Calculated properties

BN (space group P6̄m2) was studied in vdW-DF-cx, where its theoretical band gap equals 4.3 eV. In the lab, BN (P-6m2) shows an optical gap of 6.04 eV (deep-UV cryogenic micro-photoluminescence of the exciton). Within r2SCAN, Mg2CdZnTe4 (space group P-42m) is found to have a lowest optical phonon at the zone centre (negative if imaginary) of 44.35 cm⁻¹, a mean electronic relative permittivity of 6.171, a long-wavelength refractive index (mean over directions) of 2.484 and a birefringence (extraordinary less ordinary index) of -0.029. cubic diamond (C) (biaxially strained by +2.4% in the (110) plane) was studied in LDA, where its energy relative to the unstrained cell equals 23.80 meV/atom and its mean in-plane stress, positive in tension equals 28.31 GPa. Cd5S2Se3 (space group R-3m) was studied in PBEsol, where its formation energy equals -0.5 eV/atom. Within r2SCAN+D3(BJ), Al₃PAs₂ (space group I4̄m2) is found to have a volume of 22 Å³/atom. W2Mo2Te5Se3 (space group Pm) was studied in r2SCAN+SOC (remark: doubtful: it includes the strain energy of another functional's geometry), where its energy of mixing from WMoSe4 and WMoTe4 in the P-6m2 structure equals 19.94 meV/atom. Mg3Zn3GeSe8 (space group C2/m) was studied in r2SCAN, where its volume equals 21 Å³/atom. Within WC, WTaN₂ (space group Pmn2₁) is found to have a density of states within about 0.2 eV of the Fermi level of 0.505 states/eV per atom.